Simulation summary

compound  space group  case  functional  remark  result  measured
ScZrMn₄  F4̄3m  -  PBEsol  -  bulk modulus 194 GPa  -
CaSr4  R-3m  -  HSE06  without LO-TO splitting  highest phonon wavenumber at q = 0 (without LO–TO splitting) 109 1/cm  -
Rb5Na3S4  Pm  -  PBEsol  -  volume 30 Å3/atom  -
Y2Ag2Se3S  Cm  at 8 GPa  PBEsol  -  lowest optical phonon frequency at Γ (imaginary shown as negative) 59.31 1/cm; mean high-frequency relative permittivity 10.02; directionally averaged long-wavelength refractive index 3.165  -
KIrF₆  R3̄m  -  HSE06  doubtful  conduction-band effective mass 6.31 m0  -
OsGe  P2₁3  -  PBEsol  -  volume 15 Å3/atom  -
B₃AlAsSb₃  P3m1  -  PBEsol  -  lowest optical phonon frequency at Γ (imaginary shown as negative) 40.99 1/cm  -
MgSe₂  C2/m  -  PBEsol  doubtful: it relaxed to a cell whose proportions differ from the given one's by over 8%  mean density of states in a window of roughly ±0.4 eV centred on E_F 0.161 states/eV per atom  -
NaLi5O6  Cm  -  LDA  -  harmonic mean of the directional hole effective masses 2.877 m0  -
4H-SiC  -  +0.8% [112̄0] uniaxial strain  r2SCAN  -  volume 10 Å3/atom  unstrained SiC (R3m): volume = 10.36 Å³/atom (diffraction)
inverse Heusler Fe₂NiSi  -  -  optB88-vdW  -  heat of formation -0.2 eV/atom  -
La₄SiGeS₂  I4̄m2  -  PBEsol  -  volume 27 Å3/atom  -
Cu2MgSiSe2Te2  C2  -  PBEsol  -  volume 24 Å3/atom  -
BaSi₂  P4₃32  +2.4% biaxial strain parallel to (001), zero out-of-plane strain  PBEsol+D3(BJ)-ATM+SOC  -  lowest optical phonon frequency at Γ (imaginary shown as negative) 53.61 1/cm  -
TlNbO₃  R3m  -  r2SCAN  -  lowest optical phonon frequency at Γ (imaginary shown as negative) 105.9 1/cm  -
CdZn₅S₄Se₂  P3m1  strained +3.38% in shear between [112̄0] and [11̄00]  HSE06  -  calculated lowest direct bandgap 1.748 eV; strain energy per atom 2.201 meV/atom; shearing stress 0.954 GPa  -
ZnSc₄As₄S  R3m  -  PET-OMat-S (machine-learned potential)  -  modulus of rigidity (Hill average) 5.64 GPa; Young's modulus (Voigt–Reuss–Hill average) 16.34 GPa; elastic stiffness c11 59.78 GPa; elastic stiffness c12 44.59 GPa; elastic stiffness c13 46.72 GPa; elastic stiffness c33 85.39 GPa  -
Fr₂CuAgSO₃  Cm  -  PET-MAD-S 1.6 (machine-learned potential)  -  ω_max(Γ) of the simulation cell 622.9 1/cm  -
Ta₂Co  I4/mcm  (110)-plane biaxial strain: -1%  EAM (force field)  -  strain energy per atom 2.537 meV/atom; half-trace of the in-plane stress tensor (compression negative) -2.616 GPa  -
Sr₆AsN  C2/m  -  PET-MAD-S 1.6 (machine-learned potential)  -  lowest optical phonon frequency at Γ (imaginary shown as negative) 54.96 1/cm  -
V2WIn  P4/mmm  -  PET-OMat-S (machine-learned potential)  -  heat of formation 0.1 eV/atom  -
CsKSb₂O₄  C2  -  OFR2  doubtful: it relaxed to a cell whose proportions differ from the given one's by over 8%  heat of formation -1.5 eV/atom  -
LaSc2InN4  I4/mmm  -  PBEsol  -  lowest optical phonon frequency at Γ (imaginary shown as negative) -320.2 1/cm  -
CaMg₂NSb  P4/mmm  -  PBEsol  -  volume 18 Å3/atom  -